Calculated properties

When a sheet of SnGeSeTe (+1.6% uniaxial strain in its plane, at right angles to a shortest lattice vector, other dimensions held) is calculated with PBE+D3(BJ), the theoretical lowest direct bandgap is 0.914 eV.
When Co₃IrSi₄ (R3) is calculated with GFN1-xTB (tight binding), the G_VRH is 62.00 GPa, the Young's modulus (Voigt–Reuss–Hill average) is 165.9 GPa, the C11 is 258.6 GPa, the C12 is 136.2 GPa, the C13 is 130.6 GPa and the C33 is 231.9 GPa.
We ran GGA-PBE on rock-salt InN (Fm-3m) (on the lattice of HfN) (remark: without LO-TO splitting) and found that its maximum zone-center phonon frequency (no LO-TO splitting) is 368 cm^-1. Experiment gives InN (F-43m) a highest zone-centre phonon of 457 cm⁻¹ (film, Raman scattering).
We ran optB88-vdW on α-lead(II) oxide and found that its C13 is 17.37 GPa, its C33 is 20.84 GPa, its C44 is 14.46 GPa and its isotropic Poisson ratio (VRH) is 0.338.
When LaRu₂Si₂ (I4/mmm) is calculated with GGA-PBE, the bulk resistivity × MFP, c direction is 9.599 10⁻¹⁶ Ω m².
When TiWAl₂ (I4/mmm) is calculated with RPBE, the cell volume per atom is 15.9 Å^3/atom.
When WPdSi (Cm) is calculated with r²SCAN, the density is 12.19 g/cm3, the ⟨d_NN⟩ is 2.520 Å, the unit cell dimension a is 9.586 Å, the b lattice parameter is 2.785 Å, the cell parameter along the c axis is 13.49 Å and the conventional unit cell angle β is 105.7 °.
We ran GFN1-xTB (tight binding) on wurtzite indium arsenide and found that its G_VRH is 14.65 GPa, its Young's modulus (Voigt–Reuss–Hill average) is 40.25 GPa, its C11 is 73.60 GPa, its C12 is 44.41 GPa, its C13 is 37.86 GPa and its C33 is 90.75 GPa. Measurements on InAs (F-43m) find a shear modulus of 28 GPa and a Young's modulus of 74 GPa.
We ran PBE0@PBE on Mg4Ga2O7 (P63/mmc) and found that its theoretical band gap E_g is 4.84 eV.
When Al₃B₅C (Amm2) (+3% biaxial strain in the (001) plane, other dimensions held) is calculated with GGA-PBE, the N(E) within ~0.2 eV of E_F is 0.183 states/eV per atom, the ΔE vs. the undeformed cell is 18.51 meV/atom and the ⟨σ_∥⟩ (tension positive) is 10.87 GPa.
When PtSiCSn (P3m1) is calculated with rVV10, the cell volume per atom is 16.7 Å^3/atom.
We ran r²SCAN on Pb₃Sn₃STe₅ (Pmmm) and found that its distance from Te to its farthest first-shell neighbor is 3.273 Å.
When Pb₃SeTe₂ (C2/m) is calculated with r²SCAN, the cell volume per atom is 33.0 Å^3/atom.
When SnMgO2 (P4mm) is calculated with r²SCAN (remark: doubtful), the hole eff. mass (directional harmonic avg.) is 1.656 mₑ.
When omega-Ta (P6/mmm) is calculated with PET-MAD-S 1.6 (machine-learned potential), the cell volume per atom is 18.2 Å^3/atom. In the lab, Ta (P-421m) shows a volume of 18.44 Å³/atom (295 K, diffraction).
When MoPtNiAl₃ (Amm2) is calculated with PET-OMat-S (machine-learned potential), the cell volume per atom is 14.0 Å^3/atom.